formula; space group; theory; V/N [Å3/atom]; measured
MgCdTe2; P-4m2; BLYP; 37.7; -
ZrNb3C4; Cmmm, #65; HSE06 hybrid DFT; 11.4; -
LaNiBN; P4/nmm, #129; BLYP; 13.8; volume 13.29 Å³/atom (diffraction)
CsLiGeF6; P312, #149; r2SCAN meta-GGA; 16.7; -